Computed values

When a Cl-for-Se substitution (Cl_Se) in hexagonal Sc₂Se (No. 194) (substituted fraction x = 1/8) is calculated with r²SCAN, the density of states within about 0.4 eV of the Fermi level is 1.255 states/eV per atom.
We ran r²SCAN on Sr substituting for Ba in BaOsF6 (R-3m) (1 in 4) and found that its net spin moment of the cell is 8 μB and its largest spin moment on one atom is 1.210 μB.
We ran PET-OMat-S (machine-learned potential) on a Pd-for-Ni substitution (Pd_Ni) (12-fold site) in trigonal Ti₅Ni₇ (No. 164) (substituted fraction x = 1/21) and found that its substitution energy is 0.0 eV.
When a Zn-for-Al substitution (Zn_Al) (site 1 of 6) in monoclinic Al₂AsSb (No. 6) (substituted fraction x = 1/12) is calculated with r²SCAN, the substitution energy is 0.8 eV.
We ran DFT-LDA on a Si-for-S substitution (Si_S) (site 4 of 5) in monoclinic ZnS (No. 8) (substituted fraction x = 1/20) (remark: doubtful) and found that its calculated widest gap near the Fermi level is 0.729 eV. As measured, undoped ZnS (sphalerite, F-43m) has a band gap of 3.6 eV (at Γ).
When HoTiGe (P4/nmm) is calculated with SevenNet-0 (machine-learned potential), the volume is 21 Å³/atom. Experimentally, it has a volume of 20.34 Å³/atom (diffraction).
When neutral antisite Ni on the Mg sublattice (Ni_Mg) in tetragonal Mg₄RhNi (No. 97) (24-atom simulation cell, with respect to the elemental phases) is calculated with AM05 (remark: doubtful: it includes the strain energy of another functional's geometry), the defect formation energy is 1.3 eV.
When Sc2CrF8 (C2/m) is calculated with HSE, the shortest distance between two atoms is 1.932 Å.
We ran DD-r²SCANH on neutral interstitial N (Nᵢ) in rhombohedral CsCdN₃O₆ (No. 146) (33-atom supercell) (remark: doubtful) and found that its calculated widest gap near the Fermi level is 4.192 eV.
When HfTiS3Se (Cm) is calculated with MGGAC, the calculated widest gap near the Fermi level is 0.590 eV and the calculated gap between filled and empty levels is 0.590 eV.
When a Pb-for-Ba substitution (Pb_Ba) in orthorhombic BaSc₂ZrO₆ (No. 31) (substituted fraction x = 1/4) is calculated with r²SCAN, the lattice constant a is 7.950 Å, the lattice constant b is 5.807 Å, the lattice constant c is 5.562 Å, the mean distance from the doped site to its 8 nearest neighbours is 2.732 Å and the change in volume per atom is -0.737 %.
When the (010) surface of Ta3Mo2Rh (Cmmm) (20.1 Å film) is calculated with mBEEF (remark: doubtful: it includes the strain energy of another functional's geometry), the surface energy is 3.3 J/m2.
We ran GGA-PBEsol on neutral antisite Si on the Au sublattice (Si_Au) in hexagonal Mn₄AuSiC₂ (No. 187) (32-atom supercell) and found that its density of states within about 0.4 eV of the Fermi level is 0.722 states/eV per atom, its spin polarisation near the Fermi level is -17.85 %, its net spin moment of the cell is 28.1 μB and its largest spin moment on one atom is 2.080 μB.
We ran r²SCAN on rhombohedral Fr₃Cu₃As₂ (No. 166) and found that its lattice constant a is 6.472 Å and its lattice constant c is 21.26 Å.
We ran r²SCAN on the (11-20) rhombohedral RhNiCu₂ surface (No. 166) (6.4-Å-thick slab) and found that its surface energy is 2.1 J/m2.
When the (110) tetragonal Pd₄NiIn₅ surface (No. 123) (9.1-Å-thick slab) is calculated with r²SCAN+rVV10, the surface energy is 1.1 J/m2.